Crystal & Symmetry & System & Theory & Remark & ΔE$_{f}$ [eV atom⁻¹] & measured \\
\hline
β-Si3N4 & P63/m & - & DFT-PBE & doubtful: it includes the strain energy of another functional's geometry & -1.10 & formation enthalpy = -828 kJ/mol, or -1.226 eV/atom (powder, 298.15 K, fluorine combustion calorimetry) \\
Se$_{4}$SnTi & P2/m & ultrathin sheet, 1 layer & DFT-PBEsol & doubtful: it includes the strain energy of another functional's geometry & -0.66 & - \\
Ga3SeS2 & C2/m & - & PBEsol+D3 & doubtful: it includes the strain energy of another functional's geometry & -0.67 & - \\
Cr$_{3}$V & Fm$\bar{3}$m & - & DFT-PBEsol & - & -0.07 & - \\
AsCl$_{5}$Mg$_{4}$ & P$\bar{6}$2m & - & SCAN & - & -1.68 & - \\
Cd$_{2}$GeO$_{12}$Sn$_{3}$Zn$_{2}$ & R3 & - & MACE-MPA-0 (machine-learned potential) & - & -1.61 & - \\
LaLuO$_{6}$ScY & R3 & - & PW91 & doubtful: it includes the strain energy of another functional's geometry & -3.54 & - \\
zircon (ZrSiO$_{4}$) & - & - & DFT-PBEsol & - & -3.26 & formation enthalpy = -2033.4 kJ/mol (zircon) \\
Ti2Te2P & R-3m & sheet, 1 layer & DFT (LDA) & doubtful: it includes the strain energy of another functional's geometry & -0.94 & - \\
δ-AuSn & P63/mmc & - & PET-OMat-S (machine-learned potential) & - & -0.21 & formation enthalpy = -31 kJ/mol (nickel arsenide structure) \\
Al$_{9}$In$_{3}$S$_{14}$ & Pm & - & PET-OMat-S (machine-learned potential) & - & -0.76 & - \\
Hf$_{2}$S$_{8}$SnTi & Pm & ultrathin sheet, 1 layer & PBE+D3(BJ) & - & -1.22 & - \\
NbPdSi & Pnma & - & DFT-PBE & doubtful: it includes the strain energy of another functional's geometry & -0.66 & - \\
Cu$_{3}$In$_{2}$O$_{6}$Y & C2/m & - & DFT-PBEsol & - & -1.59 & - \\
FeNi$_{2}$ & I4/mmm & - & DFT-PBEsol & - & -0.04 & - \\
Ag$_{3}$Pt & Pm$\bar{3}$m & - & SevenNet-l3i5 (machine-learned potential) & - & 0.01 & - \\
W3TiSi2C6 & P31m & - & DFT-r2SCAN & - & 0.21 & - \\
GaAlIn2O6 & Cm, monoclinic & - & MACE-MPA-0 (machine-learned potential) & - & -2.04 & - \\
IIn$_{2}$Sb & P6$_{3}$mc & - & PBE+D3(BJ) & - & -0.13 & - \\
AlAsInSb & R3m & - & PET-OMat-S (machine-learned potential) & - & -0.17 & - \\
K$_{3}$NaO$_{8}$Te$_{2}$ & P$\bar{3}$m1 & - & r2SCAN+rVV10 & - & -1.55 & - \\
Sn3SiS8 & C2/m & - & rVV10 & doubtful: it includes the strain energy of another functional's geometry & -0.48 & - \\
AgMn$_{2}$Ni & P4/mmm & - & PW91 & doubtful: it includes the strain energy of another functional's geometry & 0.07 & - \\
AgAuNiPd & Cm & - & SevenNet-l3i5 (machine-learned potential) & - & 0.04 & - \\